First-principles data

Crystal	Space group	System	Method	Remark	Calculated bandgap energy [eV]	experiment
monoclinic Fe2P2O7 (ferrous pyrophosphate)	C2/m, No. 12	-	HSE12s	-	4.39	-
monoclinic CuGeO3 (copper germanate)	P21/c, No. 14	(010) surface plane, film 13.5 angstroms in thickness	HSE06 hybrid DFT	doubtful: two programs disagree under PBEsol	3.04	bulk CuGeO3 (Pmma): optical gap 3.5 eV (roughly, at an unstated temperature, from the absorption edge)
Ta2Ru3Rh3	Pm	-	HSE06 hybrid DFT	-	0.00	-
tetragonal Zr2TiCu	P4/mmm, No. 123	-	DFT (PBEsol)	-	0.00	-